Crystal, Symmetry, Method, Total magnetic moment per atom [Bohr magnetons per atom], expt.
SrLa5In4, P4/mmm, DFT-r2SCAN, 0.13, -
iron rhodium germanide (Fe5Rh6Ge), P2/m, DFT-r2SCAN, 1.77, -
sodium protactinium selenide (NaPaSe2), R-3m, r2SCAN+rVV10, 0.00, -
VPd6Cu5, Cmmm, DFT-r2SCAN, 0.00, -
V-Pd-Zn compound VPd4Zn, P4/mmm, DFT-r2SCAN, 0.00, -
La-Mg-Co compound La4Mg3Co, P4/mmm, DFT-r2SCAN, 0.16, -
BrCl3Gd2H2, P3m1, r2SCAN+rVV10, 0.00, -
CuO10Si4Zn, P4/ncc, DFT-r2SCAN, 0.00, -
cerium indium chloride (CeIn3Cl6), P21/c, r2SCAN+U, 0.10, -
Ca4NiAg, C2/c, DFT-r2SCAN, 0.00, -
B2Fe4MnP, I4/mcm, DFT-r2SCAN, 1.40, "B2Fe4MnP (alloy, tetragonal Cr5B3 type, I4/mcm): saturation moment per atom 0.9387 μB (5 K, SQUID magnetometry)"
V-Fe compound V5Fe2, C2/m, DFT-r2SCAN, 0.00, -
calcium scandium plutonium nitride (Ca2ScPuN4), P2/m, DFT-r2SCAN, 0.00, -
Ti-Fe compound TiFe3, Fm-3m, DFT-r2SCAN, 1.35, -
La-Ni-Cu compound La2Ni3Cu, Fmmm, DFT-r2SCAN, 0.00, -
Ba-Ir-In compound Ba8IrIn2, C2/m, DFT-r2SCAN, 0.18, -